First-principles data

[vdW-DF2] In2GaTe3 (space group P-3m1): compression modulus = 25 GPa
[DFT-r2SCAN] Ca4PtPd (space group C2/m): compression modulus = 23 GPa
[DFT-PBEsol] Hf4Pd (space group I4/mmm): compression modulus = 123 GPa
[DFT-PBEsol] Ta2Nb2Au (space group C2/m): compression modulus = 199 GPa
[MACE-MPA-0 (machine-learned potential)] Ru3Cu2Ag (space group P3m1): compression modulus = 178 GPa
[SevenNet-0 (machine-learned potential)] Y6AgAu3In2 (space group I4mm): compression modulus = 67 GPa
[PET-OMAD-S (machine-learned potential)] Sc2Pd3Sn2 (space group R3m): compression modulus = 111 GPa
[PET-OMAD-S (machine-learned potential)] NbRhGe (space group F-43m): compression modulus = 189 GPa
[PET-OMat-S (machine-learned potential)] Cu2ZnPbTe4 (space group I-42m): compression modulus = 43 GPa
[DFT-PBEsol] Lu2ScBiO6 (space group R3): compression modulus = 151 GPa
[MACE-MPA-0 (machine-learned potential)] NaLaSnO4 (space group P4/nmm): compression modulus = 102 GPa
[PET-OMat-S (machine-learned potential)] BaSr3Pd (space group I4mm): compression modulus = 14 GPa
[DFT-r2SCAN] CaLaPd2Sb2 (space group P-3m1): compression modulus = 71 GPa
[PET-MAD-S 1.6 (machine-learned potential)] RbNaMg2P2 (space group P4mm): compression modulus = 25 GPa
[MACE-MPA-0 (machine-learned potential)] AgIr2Sn2 (space group P-3m1): compression modulus = 123 GPa
[PET-OMat-S (machine-learned potential)] ZnNiP (space group F-43m): compression modulus = 115 GPa
[DFT-r2SCAN] GdOH (space group P4/nmm): compression modulus = 140 GPa
[DFT-PBEsol] Ba2Au2Sn (space group Immm): compression modulus = 48 GPa
[DFT-PBEsol] PbMg3Se2Te2 (space group Amm2): compression modulus = 37 GPa
[PET-OMAD-S (machine-learned potential)] In2GaAlSb4 (space group P3m1): compression modulus = 45 GPa
[DFT-PBEsol] BaPb2SrO4 (space group P4/mmm): compression modulus = 92 GPa
[DFT-r2SCAN] HfRuIrSi2 (space group I-4m2): compression modulus = 221 GPa
[DFT-PBEsol] Sn2TaNbO7 (space group Cm): compression modulus = 81 GPa
[PET-OMat-S (machine-learned potential)] Pt2Pd2Co3Ni (space group C2/m): compression modulus = 156 GPa
[DFT-PBEsol] Ba3Si5 (space group P-62m): compression modulus = 44 GPa
[DFT-PBEsol] MgRu2Al3 (space group P4/mmm): compression modulus = 124 GPa
[DFT-PBEsol] Pt3In2Cu (space group P-3m1): compression modulus = 163 GPa
[Stillinger-Weber (force field)] Zn3HgS3Se (space group Amm2): compression modulus = 86 GPa
[Stillinger-Weber (force field)] Hg4S2SeTe (space group Cm): compression modulus = 56 GPa
[rVV10] YBi3Se4F4 (space group P3m1): compression modulus = 29 GPa
[vdW-DF2] InPO4 (space group F-43m): compression modulus = 80 GPa [experiment: InPO4 (Cmcm): bulk modulus = 97 GPa (powder, synchrotron XRD in a diamond anvil cell)]
[DFT-r2SCAN] MoAl (space group P4/nmm): compression modulus = 179 GPa